## Ca2Cl3F (space group Pn-3m)
GGA-PBEsol results
ε∞ (isotropic average): 3.022
isotropically averaged refractive index n(λ → ∞): 1.738
birefringence (ne − no): 0.000

## γ-TiCu (space group P4/nmm)
EAM (force field) results
volume per atom: 14.8 Å3/atom
lab value: volume 14.22 Å³/atom (diffraction)

## 1T-SnSe2 (space group P-3m1, trigonal), two-dimensional crystal, thickness of 4 layers
DFT-LDA results
E_vac − E_VBM: 5.96 eV

## SiO2, (0001) film, about 7 Å thick, with S for the outermost O
PBE0@PBE results
calculated minimum direct energy gap: 4.848 eV